DFT results

GGA-PBE gives orthorhombic HfTi4N5 [Immm, #71] a mean atomic volume of 10.2 Å³/atom.
GGA-PBEsol predicts that H2CdGeO4 [Pm] (-1% biaxial strain in the (001) plane) has a mean atomic volume of 8.8 Å³/atom.
GGA-PBE gives olivine magnesium orthosilicate (2.5 GPa) a mean atomic volume of 10.4 Å³/atom. Experimentally, Mg2SiO4 (Pnma) at ambient pressure has a volume of 10.37 Å³/atom (298 K, diffraction).
GGA-PBE gives trigonal B3NP2 [P3m1, #156] a mean atomic volume of 9.9 Å³/atom.
PET-OMAD-S+D3(BJ) (machine-learned potential) gives tetragonal MgZnO2 [P4/mmm, #123] (-0.8% strain applied along the [110] axis) a mean atomic volume of 9.3 Å³/atom.
PET-OMat-S (machine-learned potential) predicts that alpha-pentatantalum trisilicide [I4/mcm, #140] (+0.8% (001) biaxial strain) has a mean atomic volume of 16.2 Å³/atom. In experiments on unstrained Ta5Si3 (I4/mcm), the volume is 15.44 Å³/atom (diffraction).
PBEsol+D3 predicts that monoclinic Al2NP [Cm, #8] has a mean atomic volume of 14.7 Å³/atom.
PET-OMAD-S (machine-learned potential) gives trigonal ZnCd5Te6 [P31m, #157] a mean atomic volume of 33.1 Å³/atom.
SevenNet-0+D3(BJ) (machine-learned potential) gives CuPt-type InGaAs2 (+1% strain applied along the [0001] axis) a mean atomic volume of 25.8 Å³/atom.
LDA gives monoclinic BiSbBr [Cm, #8] a mean atomic volume of 31.3 Å³/atom.
GGA-PBE predicts that cubic silver (Ag) [Im-3m, #229] has a mean atomic volume of 18.0 Å³/atom. When Ag (Fm-3m) is measured, the volume is 17.06 Å³/atom (diffraction).
GGA-PBEsol gives trigonal NiCuAl2 [P3m1, #156] a mean atomic volume of 13.1 Å³/atom.